Compound & Symmetry & Case & lab value & Method & Theoretical band gap [eV] \\
\hline
Cs2LiCu2Fe2TaSe8 & P2 & - & - & DFT-HSE06 & 1.50 \\
InTaF3 & P1 & - & - & DFT-r2SCAN & 0.00 \\
MnPd2Zn3 & P4/mmm & - & - & DFT-r2SCAN & 0.00 \\
GeSiH2 & P213 & start: HSE06 & - & GW (G₀W₀@HSE06) & 4.36 \\
YThAu2AlSn & P-4m2 & - & - & HSEsol & 0.43 \\
La2YB3N6 & P-1 & - & - & DFT-HSE06 & 3.20 \\
MgTi3O4 & R3 & - & - & r2SCAN+U & 0.00 \\
Mg2HfV2O6 & Pnma & - & - & r2SCAN+U & 3.00 \\
Mg2Sc3TiS8 & R-3m & - & - & DFT-HSE06 & 1.73 \\
NbVO5 & I-4 & - & - & DFT-r2SCAN & 2.63 \\
Ba2TiSiP4 & I-4 & - & - & DFT-r2SCAN & 0.86 \\
Ba2PbWO6 & Fm-3m & - & - & DFT-HSE06 & 2.62 \\
KSbTeSe & P21/m & - & - & vdW-DF-cx & 0.29 \\
In2SiTe5 & P21 & - & - & r2SCAN+rVV10 & 1.01 \\
W26S53 & Pm & - & - & DFT-HSE06 & 1.36 \\
Zr2MoMn2Fe & Cmcm & - & - & DFT-r2SCAN & 0.00 \\
YAl4N5 & P21 & - & - & DFT-r2SCAN & 4.16 \\
Mg2TeSe & Pna21 & - & - & DFT-HSE06 & 3.36 \\
LuOs2Sn & Fm-3m & - & - & DFT-r2SCAN & 0.00 \\
AuIr4Te10 & C2/m & no spin & - & r2SCAN+rVV10 & 0.00 \\
2H-AgAlO2 & - & - & AgAlO2 (Pna21): band gap 2.95 eV (powder) & DD-r2SCANH with spin-orbit coupling & 3.37 \\
Y4Be4(BO4)[B3O8(OH)2](OH)6 & P1 & - & - & r2SCAN+rVV10 & 5.02 \\
C42H22O2N6S8 & P-1 & - & - & HSE06+D3 & 1.01 \\
HgReCl6 & R-3 & - & - & DFT-HSE06 & 1.83 \\
CuMn2O4 & P21/c & - & - & r2SCAN+U & 0.76 \\
CaAg2VO4 & P-1 & - & - & r2SCAN+U & 0.80 \\
Bi2ZnTiO6 & P2 & - & - & G0W0 with spin-orbit coupling & 4.49 \\
Y3Fe4Rh2Si6 & I4/mmm & - & - & DFT-r2SCAN & 0.00 \\
Ag2VCO2F6 & P-1 & - & - & r2SCANh & 2.40 \\
CuCdAlS3 & Cm & - & - & DFT-HSE06 & 1.93 \\
Tl2Ti4O9 & C2/m & - & - & DFT-HSE06 & 3.82 \\
RbK3Na2Al2H12 & P-4m2 & - & - & DFT-HSE06 & 3.44 \\